Computed values

Formula	Space group	System	Method	Remark	Result	lab value
BGaSb2(11-20) surface	R3m, #160	6.1 Å slab	GGA-PBE	-	conduction band minimum below the vacuum level 4.00 eV	-
CN2NbW2	P-6m2, #187	-	GGA-PBEsol	-	length of lattice vector a 2.899 Å; c-axis length 8.511 Å	-
magnesium metasilicate ilmenite(11-20) surface	-	9.4 Å slab	SevenNet-0 (machine-learned potential)	-	γ_surf 1.27 J m⁻²	-
ordered HgS0.5Se0.5(11-20) surface	P3m1, #156	4.2 Å slab	GGA-PBEsol	-	ionization potential (IP) 5.40 eV	-
Al2InO6Sc	P2_1/c, #14	-	RPBE	doubtful: it includes the strain energy of another functional's geometry	heat of formation -2.42 eV/atom	-
Co (cobalt)	-	(0001) slab, approx. thickness 14 Å, Ir instead of the outermost Co	WC	-	net magnetization 1.22 μ_B/atom	-
Mg2N4SiSn	I-4, #82	Al incorporated on the Sn sublattice (Al_Sn), 1 out of 4	GGA-PBEsol	-	net μ_spin per cell 0.935 μB; largest local magnetic moment (spin contribution) 0.084 μB	-
TaNbN2	Imm2	-	GGA-PBEsol	-	lowest zone-center optical phonon frequency (negative if imaginary) 236.0 cm⁻¹	-
BiS3Sb	Cm, #8	free-standing 2D crystal, 2-layer stack	PBE+D3(BJ)	-	ionization potential (IP) 5.94 eV	-
ordered Al0.75Ga0.25As	P-43m, #215	-	GGA-PBEsol	-	cell volume per atom 22.9 Å3/atom	-
AsIn2N	R3m, #160	-	PW91	-	DOS within ~0.2 eV of E_F 0.196 states/eV per atom; average band velocity magnitude at E_F 3.573 10⁵ m/s	-
AlGa3In2N6	P3m1, #156	-	PET-OMat-S (machine-learned potential)	-	bulk elastic modulus 148 GPa	-
NbSe4Y	P2/m, #10	free-standing 2D crystal, 2-layer stack	PBE+D3(BJ)	-	cleaving energy 0.53 J m⁻²	-
NbS4W	P-6m2, #187	vanadium incorporated on the Nb sublattice, 1 out of 4	PBE+D3(BJ)	-	length of lattice vector a 3.208 Å; c-axis length 11.97 Å; average distance from the dopant site to its 6 nearest neighbors 2.373 Å; change in average atomic volume -1.413 %	-
hexagonal cesium cadmium bromide	-	-	HSE06@PBE	-	theoretical widest band gap in the vicinity of the Fermi level 4.059 eV; theoretical HOMO-LUMO gap 4.059 eV	optical gap 4.1 eV (experimental value quoted from earlier work)
2H-BaCoO3	P63/mmc	-	HSE06 hybrid DFT	-	largest local magnetic moment (spin contribution) 0.925 μB	ordered moment 0.53 μB (hexagonal, chains of face-sharing CoO6 octahedra, for Co, neutron powder diffraction)